First-principles data

| compound | symmetry | case | theory | remark | result | experimental value |
|---|---|---|---|---|---|---|
| Ba2SrTeO6 | C2/m | - | r²SCAN | - | V/N 15.9 Å³/atom | - |
| PdSeS | P212121 | neutral Pd vacancy (V_Pd) | r2SCAN+rVV10 | - | change in net spin moment caused by a single vacancy 0.42 μ_B | - |
| Ba2SrSeO6 | Fm-3m | - | DD-r2SCANH with spin-orbit coupling | - | DD-r²SCANH Eg(min. direct) − Eg(fundamental) 0.00 eV | - |
| SnSb2Te3 | P-3m1 | - | r2SCAN+rVV10 | - | compression modulus 35 GPa | - |
| (110)-oriented B2 MnNi surface | - | - | r²SCAN | - | r2SCAN-calculated energy of nondissociative adsorption of H2O -0.50 eV | - |
| TlLa3O6 | Ia-3 | - | HSE | - | calculated bandgap energy 2.39 eV | - |
| Sc3Hf2Sb3 | P63/mcm | - | r²SCAN | - | compression modulus 96 GPa | - |
| (010)-oriented Mn2Sb3O6Br surface | P2/c | - | the study of adsorption in HSE06 (starting from r2SCAN's structures) | - | adsorption energy E_ads of CO calculated with the HSE06 hybrid functional 0.00 eV | - |
| RbLaO2 | R-3m | - | r²SCAN | - | crystallographic density Dx 5.38 g/cm3; energy relative to competing phases -102 meV per atom; crystal binding energy relative to isolated atoms 5.42 eV atom⁻¹ | - |
| CaAuSn | Imm2 | - | r²SCAN | - | crystallographic density Dx 8.20 g/cm3; energy relative to competing phases 7 meV per atom; crystal binding energy relative to isolated atoms 3.72 eV atom⁻¹; total DOS at the Fermi energy 0.33 per eV per atom | - |
| (10-10)-oriented Hf2Fe3Ir surface | P63/mmc | - | RPBE | on (10−10), with the saddle 0.52 eV below the gas | Ea(H2O(g) dissociative adsorption, RPBE) 0.00 eV | - |
| Fe15Ir | Pm-3m | N interstitial (N_i) | r²SCAN | - | binding energy Eb of one inserted N atom 0.22 eV; ΔV_rel(N_i) 7.8 Å^3; M_tot(host cell + one N atom) − M_tot(host cell) -1.24 μ_B | - |
| (510)-oriented SbF5 surface | C2/c | - | r2SCAN+rVV10 | - | surface energy σ 0.16 J m-2 | - |
| orthorhombic Gd2TiO5 | - | S interstitial (S_i) | r²SCAN | - | binding energy Eb of one inserted S atom -2.04 eV; ΔV_rel(S_i) 5.2 Å^3; M_tot(host cell + one S atom) − M_tot(host cell) 0.00 μ_B | - |
| CuCrAs2S6 | P21/c | - | r2SCAN+rVV10 | - | barrier height for layer gliding 2.35 meV/Å^2; barrier height for layer gliding (at the higher-barrier gap where there are two) 2.35 meV/Å^2 | - |
| cubic pyrochlore Ca2Ta2O7 | - | - | r2SCAN+rVV10 | - | V/N 12.8 Å³/atom | volume 12.67 Å³/atom (diffraction) |
| MnB4 | Pnnm | - | r²SCAN | - | V/N 7.2 Å³/atom | MnB4 (C2/m): volume 7.33 Å³/atom (diffraction) |
| La3AlTe6 | Cmc21 | neutral La vacancy (V_La) | r2SCAN+rVV10 | - | change in net spin moment caused by a single vacancy 0.00 μ_B | - |
| Cs2Zr(BO3)2 | R-3m | - | r²SCAN | - | shear modulus 34 GPa; E 81 GPa | - |
| CsGd2CuS4 | Cmcm | - | r²SCAN | - | magnetization M 0.00 μ_B/atom | - |
| FeCo4Ga | C2/m | interstitial N | r²SCAN | - | binding energy Eb of one inserted N atom -1.42 eV; ΔV_rel(N_i) 7.8 Å^3; M_tot(host cell + one N atom) − M_tot(host cell) -2.06 μ_B | - |
| Y2Ge2O7 | P21/c | - | r2SCAN+rVV10 | - | V/N 13.7 Å³/atom | Y2Ge2O7 (P41212): volume 13.02 Å³/atom (diffraction) |
| Cs2SiP2 | Ibam | - | r²SCAN | - | compression modulus 20 GPa | - |
| Ca2NBr | R-3m | - | r²SCAN | - | shear modulus 40 GPa; E 99 GPa | - |
| CsNaTe | P4/nmm | - | r2SCAN+rVV10 | - | magnetization M 0.00 μ_B/atom | - |
| (100)-oriented CaCu3Ir4O12 surface | Im-3 | - | r²SCAN | - | workfunction 6.44 eV | - |
| MgBeTe2 | I-42d | H interstitial (H_i) | the study of a defect (r2SCAN+rVV10, against HSE06's band edges) | - | defect formation energy E_f (EF at midgap, most favorable chemical potentials) 1.53 eV | - |
| NaAgBi | P4/nmm | - | r2SCAN+rVV10 | - | compression modulus 32 GPa | - |
| Lu24Cu23BO72 | P-1 | - | r2SCAN+U | - | magnetization M 0.00 μ_B/atom | - |
| K2Pb2Te3 | Pnma | - | HSE | - | calculated Eg (direct) 1.59 eV; calculated electronic band gap Eg with SOC included 1.05 eV | - |
| clinopyroxene MgGeO3 | C2/c | - | G₀W₀@r2SCAN, before the exciton | - | calculated G0W0 band gap without excitonic effects 5.80 eV | - |
| zircon-type YAsO4 | - | - | HSE | - | magnetization M 0.00 μ_B/atom | - |